Simulation summary

We ran DFT (r2SCAN) on vacancy-ordered double perovskite cesium hexabromotellurate(IV) and found that its volume is 37.7 Å³ per atom. As measured, it has a volume of 35.85 Å³/atom (diffraction).
We ran OFR2 on Co7Zr (Fm-3m, #225) and found that its volume is 11.6 Å³ per atom.
When MoNbB (Cmcm, #63) is calculated with DFT (r2SCAN), the volume is 12.9 Å³ per atom.
When Bi3SbSe2Te4 (Pm, #6) (ε_biax = -2% in the (010) plane) is calculated with GFN1-xTB (tight binding), the volume is 28.1 Å³ per atom.
When C14H14N4O4 (P-1, #2) (at 1 GPa) is calculated with r2SCAN+D3(BJ), the volume is 8.6 Å³ per atom. As measured, C14H14N4O4 (P-1) at ambient pressure has a volume of 9.93 Å³/atom (298 K, diffraction).
We ran N12 on SnNbBa2O6 (P4/mmm, #123) and found that its volume is 14.6 Å³ per atom.
We ran r2SCAN+SOC on Al3GaPd4La2 (P-4m2, #115) (-1.2% [001] uniaxial strain) and found that its volume is 19.7 Å³ per atom.
When Sn2Ag2Sr (Pmmn, #59) is calculated with DFT (LDA), the volume is 23.9 Å³ per atom. In the lab, Sn2Ag2Sr (I4/mmm) shows a volume of 25.58 Å³/atom (diffraction).
We ran TM on InGeSb (P6_3mc, #186) and found that its volume is 24.7 Å³ per atom.
We ran DFT (r2SCAN) on FeMoV6 (P4/mmm, #123) and found that its volume is 13.0 Å³ per atom.
We ran SevenNet-l3i5 (machine-learned potential) on BiScTe3 (P-1, #2) and found that its volume is 34.8 Å³ per atom.
We ran DFT (r2SCAN) on Ni5Co4Mo3 (P4/mmm, #123) and found that its volume is 11.5 Å³ per atom.
When SnCdPb2Te4 (Cccm, #66) (+0.8% [100] uniaxial strain) is calculated with DFT (PBEsol), the volume is 31.2 Å³ per atom.
We ran SevenNet-l3i5 (machine-learned potential) on Ag2ZnSiS4 (I-4) (-4.5% biaxial strain in the (001) plane) and found that its volume is 20.8 Å³ per atom.
When CoFe3Mn (I4mm, #107) is calculated with DFT (PBEsol) (remark: doubtful: the cells may be in different spin or electronic states, so their differences needn't come from the stated change), the volume is 10.9 Å³ per atom.
We ran DFT (r2SCAN) on Al4BN4Sb (R3m, #160) and found that its volume is 12.5 Å³ per atom.
When MgHg2S3 (Cc) (-1.2% uniaxial strain along [010]) is calculated with DFT (PBEsol), the volume is 24.3 Å³ per atom.
When SnAu2Al2 (P3m1, #156) is calculated with DFT (r2SCAN), the volume is 20.9 Å³ per atom.
We ran r2SCAN+rVV10 on Mn2GeBr6 (P-31c, #163) and found that its volume is 27.4 Å³ per atom.
When GaAg2AsSe4 (I-4, #82) is calculated with SCAN+rVV10, the volume is 26.0 Å³ per atom.
When Cu2SiSe4 (I-42m, #121) (ε_biax = +0.8% in the (110) plane) is calculated with DFT (r2SCAN), the volume is 22.2 Å³ per atom.
We ran DFT (r2SCAN) on Al4Ga2Sb5P (P3m1, #156) and found that its volume is 27.7 Å³ per atom.
When Ga7P2As2Sb3 (R3m, #160) is calculated with DFT (PBEsol), the volume is 24.4 Å³ per atom.
We ran DFT (PBEsol) on NbCuO3 (P2_1/c, #14) and found that its volume is 10.9 Å³ per atom. Measurements on NbCuO3 (C2/m) find a volume of 13.54 Å³/atom (diffraction).
We ran DFT (r2SCAN) on Bi2Sr2O2Se3 (C2/m, #12) and found that its volume is 24.8 Å³ per atom. Measurements on Bi2Sr2O2Se3 (P21/c) find a volume of 24.33 Å³/atom (295 K, diffraction).
We ran SCAN+rVV10 on C18H4Cl4As4S4 (P-1, #2) (at 2 GPa) and found that its volume is 14.1 Å³ per atom.
We ran HSE06+D3 on diarsenic triselenide (C2/m, #12) (at 4.5 GPa) and found that its volume is 21.2 Å³ per atom. Measurements on As2Se3 (C2/m) at ambient pressure find a volume of 23.13 Å³/atom (diffraction).
We ran DFT (PBEsol) on Sr2FeZnO6 (Fm-3m) (at 9 GPa) and found that its volume is 10.9 Å³ per atom.
We ran DFT (r2SCAN) on Ba6Zn2AgIn3 (Immm) and found that its volume is 36.7 Å³ per atom.
When Pt3RuZr2Si4 (P-4m2, #115) (at 5 GPa) is calculated with DFT (PBEsol), the volume is 15.4 Å³ per atom.
When Sr5Cu (P4/mmm) is calculated with hybrid DFT (HSE06), the volume is 46.5 Å³ per atom.
When MgCuAgI4 (Ama2) is calculated with hybrid DFT (HSE06), the volume is 36.5 Å³ per atom.